DFT results

Crystal, Symmetry, Case, Functional, Remark, Result, experiment
tetragonal Pb2TiHfO6, I4mm, -, DFT-HSE06, -, calculated band gap 3.47 eV, -
orthorhombic TiWO4, Cmmm, -, DFT-r2SCAN, -, DOS within ~0.2 eV of E_F 0.610 states/eV per atom, -
Mg3Sb2, P-3m1, -, DFT-PBEsol, -, c44 17.16 GPa; Poisson's ratio (Voigt–Reuss–Hill average) 0.314; aggregate compressional wave velocity V_P 4.179 km/s; aggregate shear-wave velocity V_S 2.175 km/s; Θ_D (elastic) 245.2 K, "longitudinal speed of sound 3.79 km/s, transverse speed of sound 1.98 km/s, Debye temperature 241 K (single crystal, calorimetric, T^3 term of low-temperature heat capacity)"
tetragonal CdSnO2, P4/nmm, 1 GPa, PET-OMat-S+D3(BJ) (machine-learned potential), -, average volume per atom 15.7 Å³ per atom, -
fcc copper, -, uniaxially strained by -0.8% along [110], EAM (force field), -, average volume per atom 11.8 Å³ per atom, unstrained Cu (Fm-3m): volume 11.83 Å³/atom (diffraction)
orthorhombic In4P3As, Amm2, -, DFT-r2SCAN, -, enthalpy of formation -0.37 eV atom⁻¹, -
trigonal Ga8Se5S3, P3m1, under biaxial strain of -1.5% in the (0001) plane, HSE06@PBE, -, calculated band gap 1.95 eV, -
TaAl, P4/mmm, -, DFT-PBEsol, -, enthalpy of formation -0.22 eV atom⁻¹, "TaAl (phase not stated): formation enthalpy -19.2 kcal/mol, or -0.416 eV/atom (298 K)"
orthorhombic Nb2CN, Imm2, under biaxial strain of +1.5% in the (010) plane, PET-MAD-S 1.6 (machine-learned potential), -, elastic strain energy 8.705 meV per atom; ⟨σ_∥⟩ (tension positive) 8.007 GPa, -
YSc3In3N7, R3m, -, DFT (LDA), -, calculated direct band gap 1.467 eV, -
orthorhombic barium metaplumbate, -, uniaxially strained by +1% along [100], PET-OMAD-S (machine-learned potential), -, elastic strain energy 0.650 meV per atom; tension-positive uniaxial stress 1.322 GPa, -
monoclinic ZrTiWSi6, P2, -, DFT-r2SCAN, -, enthalpy of formation -0.42 eV atom⁻¹, -
trigonal TaSi2C3, P3m1, -, DFT (LDA), -, calculated band gap 0.00 eV, -
rhombohedral cesium germanium iodide, -, "(11-20) plane strained biaxially by +1%, remaining dimensions unchanged", optB86b-vdW, -, direction-averaged hole mass m_h (harmonic mean) 0.163 m₀, -
Co6SiBi4, P63/mmc, -, DFT-PBE, -, average volume per atom 17.5 Å³ per atom, -
orthorhombic BaCaTi2O6, Pmm2, -, BLYP, -, calculated band gap 2.08 eV, -
SnO2, C2, -, DFT-PBEsol, -, shortest bond length from O to its first coordination sphere 1.939 Å; largest O–ligand distance in the first coordination shell 1.968 Å, -
trigonal InGa2B3N6, P3m1, -, DFT-r2SCAN, -, direction-averaged hole mass m_h (harmonic mean) 1.001 m₀, -
GeSi5N8, Pm, -1% biaxial strain in the (001) plane, DFT-PBEsol, -, calculated band gap 4.12 eV, -
α-platinum dioxide, P-3m1, -, rVV10, -, lowest ω_opt(Γ) (< 0 if imaginary) 487.5 cm⁻¹, -
cubic Si4C3Ge, P-43m, -, PBE+D3(BJ), doubtful, DOS within ~0.2 eV of E_F 0.107 states/eV per atom, -
rhombohedral WSeTe, R3m, -, PBE0@PBE, -, calculated band gap 1.76 eV, -
tausonite (strontium titanate), -, under biaxial strain of +0.5% in the (001) plane, DFT-PBE, -, elastic strain energy 0.552 meV per atom; ⟨σ_∥⟩ (tension positive) 1.701 GPa, -
orthorhombic YTlBr4, Cmmm, uniaxially strained by +0.75% along [001], DFT-PBEsol, without LO-TO splitting, ω_max(Γ) 194 cm⁻¹, -